PBEsol0 predicts that Pb₂LiRbCl₆ (P4/mmm) (3 GPa) has a calculated band gap of 3.35 eV.
MACE-MPA-0 (machine-learned potential) predicts that SiGe (Pm) has a volume of 21.7 Å³ per atom.
PBEsol+SOC gives hexagonal close-packed aluminum a density of states within about 0.2 eV of the Fermi level of 0.426 states/eV per atom and a mean Fermi velocity of 14.67 10⁵ m/s.
DFT (PBE) gives ReWSe₄ (P6̄m2) a density of states within about 0.2 eV of the Fermi level of 0.545 states/eV per atom, a spin polarisation near the Fermi level of 12.19 % and a largest spin moment on one atom of 0.319 μB.
DFT (PBE) predicts that ReMoTe₄ (P6̄m2) (remark: doubtful: it includes the strain energy of another functional's geometry) has an energy of formation of -0.02 eV per atom.
DFT (PBE) gives Sn₂CaBaO₆ (P4/mmm) an energy of formation of -2.15 eV per atom.
MACE-MPA-0 (machine-learned potential) gives NiPt₂CoSi₄ (Pm) (uniaxial [001] strain of -1%) an energy relative to the unstrained cell of 0.642 meV/atom and a uniaxial stress, positive in tension of -1.509 GPa.
DFT (PBEsol) gives Zr₂LaNaO₆ (Imm2) (uniaxial [010] strain of -1%) (remark: without LO-TO splitting) a top optical phonon of 784 cm⁻¹.
DFT (LDA) predicts that CuWS4 (P-1) has a density of states within about 0.4 eV of the Fermi level of 0.413 states/eV per atom.
DFT (PBE) gives HgSWO₆ (P4̄2₁m) (remark: doubtful: it includes the strain energy of another functional's geometry) an energy of formation of -1.18 eV per atom.
Experimentally, NdB6 (Pm-3m) has a formation enthalpy of -327 kJ/mol, or -0.484 eV per atom (at 298 K). PET-OMat-S (machine-learned potential) gives neodymium hexaboride (Pm3̄m) (remark: not the ground state) an energy of formation of -0.47 eV per atom.
PET-OMat-S (machine-learned potential) predicts that Pb6SSe3Te2 (Pm) (+3% uniaxial strain along [001]) has an energy relative to the unstrained cell of 2.036 meV/atom and a uniaxial stress, positive in tension of 0.672 GPa.
DFT (r2SCAN) gives rock-salt hafnium carbide (uniaxial [001] strain of -3%) a lowest optical phonon at the zone centre (negative if imaginary) of 395.2 cm⁻¹.
DFT (PBE) gives Hf3ZrCN3 (R3m) (+1% uniaxial strain along [0001], other dimensions held) a mean distance to the nearest neighbour of 2.275 Å, a shortest distance from Zr to its first shell of neighbours of 2.311 Å and a longest distance from Zr to its first shell of neighbours of 2.370 Å.
DFT (r2SCAN) gives MgHg₂SeTe₂ (Imm2) a calculated smallest direct gap of 0.364 eV.
PET-OMAD-S (machine-learned potential) gives GaCaLi₃Te₄ (P4̄3m) a bulk modulus of 33 GPa.